Simulation summary

| Formula | Space group | Case | expt. | Method | Remark | Result |
|---|---|---|---|---|---|---|
| Ni | #225 | - | volume = 10.94 Å³/atom (diffraction) | DFT-PBE | - | atomic volume 11 A^3/atom |
| N$_{2}$ScY | #123 | - | - | optB86b-vdW | without LO-TO splitting | maximum zone-center phonon frequency (no LO-TO splitting) 526 1/cm |
| AgTi | #129 | - | AgTi (P4/mmm): volume = 17.17 Å³/atom (diffraction) | PET-OMat-S (machine-learned potential) | - | atomic volume 17 A^3/atom |
| B2 HfOs | - | - | - | DFT-PBEsol | without LO-TO splitting | maximum zone-center phonon frequency (no LO-TO splitting) 158 1/cm |
| MnFe2Pt3 | P4/mmm | - | - | WC | - | N(E) within ~0.2 eV of E$_{F}$ 0.717 states/eV per atom; spin polarization P close to the Fermi level -32.90 %; largest on-site spin moment 3.534 μ_B |
| CoNiGeSi | Pmc21 | -0.75% uniaxial strain along [010] | - | DFT-PBEsol | - | atomic volume 12 A^3/atom |
| Ge$_{2}$N$_{4}$Si | #11 | (001)-plane biaxial strain: +3% | - | MACE-MPA-0 (machine-learned potential) | - | E$_{strained}$ − E$_{unstrained}$ 21.41 meV per atom; average in-plane stress (tensile positive) 9.079 GPa |
| Ba$_{2}$Hf$_{3}$O$_{9}$Sr | #123 | - | - | DFT-r2SCAN | - | crystal density 8.102 g/cm³; avg. NN distance r$_{NN}$ 2.236 Å; cell length a 4.144 Å; lattice constant c 12.43 Å; average nearest-neighbor distance at the 6-coordinate Hf site 2.072 Å |
| Li$_{2}$ScTa | #25 | - | - | DFT (LDA) | - | atomic volume 18 A^3/atom |
| Al$_{4}$Bi$_{2}$PSb | #156 | - | - | SevenNet-0 (machine-learned potential) | without LO-TO splitting | maximum zone-center phonon frequency (no LO-TO splitting) 404 1/cm |
| LaYO3 | P3m1 | +3% uniaxial strain along [11-20], other dimensions held | - | GW (G0W0 from PBE) | - | calculated min. direct gap 5.796 eV |
| Sb$_{2}$Se$_{3}$ | #62 | ε_[010] = +3%, uniaxial | unstrained Sb2Se3 (Pnma): smallest direct gap = 1.22 eV | PBE+D3 | - | calculated min. direct gap 0.661 eV |